Computed values

| formula | space group | case | theory | remark | result | experimental value |
|---|---|---|---|---|---|---|
| rhombohedral rubidium lutetium phosphide Rb3Lu2P3 | R-3m, rhombohedral | - | revPBE | - | formation energy -0.5 eV atom⁻¹ | - |
| hexagonal cadmium sulfide CdS | P63/mmc, hexagonal | - | PBEsol | - | volume 20 Å^3/atom | CdS (F-43m): volume 24.81 Å³/atom (diffraction) |
| rhombohedral ruthenium cobalt iridium silicide Ru2CoIrSi8 | R3m, rhombohedral | at p = 12 GPa | PET-MAD-S 1.6 (machine-learned potential) | - | volume 14 Å^3/atom | - |
| tetragonal La2Pd2Pb intermetallic | P4/mbm, tetragonal | - | rSCAN | doubtful: it includes the strain energy of another functional's geometry | formation energy -0.9 eV atom⁻¹ | - |
| orthorhombic Rb2Zn3GeAs4 | C222, orthorhombic | - | PBEsol | doubtful | electronic DOS in a window of about ±0.2 eV centered on the Fermi energy 0.121 states/eV per atom | - |
| orthorhombic bismuth tantalum oxide BiTaO4 | Cmmm, orthorhombic | - | r2SCAN | - | formation energy -2.3 eV atom⁻¹ | - |
| tetragonal barium magnesium iridium oxide BaMgIrO4 | I4mm, tetragonal | - | PBE | - | net spin moment 0.1 μB per atom | - |
| cubic ordered Ga0.75Al0.25N | P-43m, cubic | - | LDA | doubtful: it includes the strain energy of another functional's geometry | formation energy -0.9 eV atom⁻¹ | - |
| hexagonal MnNi3B2C2 | P-6m2, hexagonal | - | PBE | doubtful | maximum local spin moment 0.735 Bohr magnetons | - |
| hexagonal ZnS | - | - | LDA | - | calculated Eg 1.8 eV | band gap 3.91 eV (2H, 2 K, gap at Gamma) |
| LiLaSb2O7 | I-4m2 | - | r2SCAN | - | formation energy -2.1 eV atom⁻¹ | - |
| InGa3Al2As6 | P3m1 | - | PBE | - | formation energy -0.4 eV atom⁻¹ | - |